Simulation summary

crystal & space group & case & theory & remark & mean atomic volume [Å³ per atom] & experiment \\
\hline
BaSrZn3O5 & Amm2 & - & r²SCAN & - & 14.8 & - \\
Y3GaAlN5 & I4mm & - & GGA-PBEsol & - & 12.8 & - \\
TiSi4C5 & R3m & - & GGA-PBEsol & - & 10.8 & - \\
2H β-GaSe & - & at 2 GPa & vdW-DF2 & - & 26.3 & GaSe (P63/mmc) at ambient pressure: volume = 24.24 Å³/atom (diffraction) \\
CuCd2GaTe4 & I-4 & - & HSE & - & 31.3 & - \\
BiTeS & P1 & - & r²SCAN & - & 33.4 & - \\
NiPTe & P3m1 & - & rVV10 & - & 19.4 & - \\
BaCa3Te4 & P4/mmm & - & HSE & - & 35.6 & - \\
MgHg4S5 & R3m & - & mBEEF & - & 25.4 & - \\
Ga3B2NAs4 & R3m & - & HSE & - & 16.6 & - \\
Ta3TiCN3 & Pm & - & GGA-PBEsol & - & 10.5 & - \\
MgZnGeSiP4 & I-4 & - & SevenNet-l3i5 (machine-learned potential) & - & 21.0 & - \\
Ba2OsInO6 & Fm-3m & - & MACE-MPA-0 (machine-learned potential) & not the ground state & 14.5 & - \\
HfTi2ZrN4 & P3m1 & - & GGA-PBEsol & - & 10.5 & - \\
HfScIn & P4/nmm & - & HSE & - & 23.8 & - \\
Cu10SnGe & C2/m & - & HISS & - & 12.9 & - \\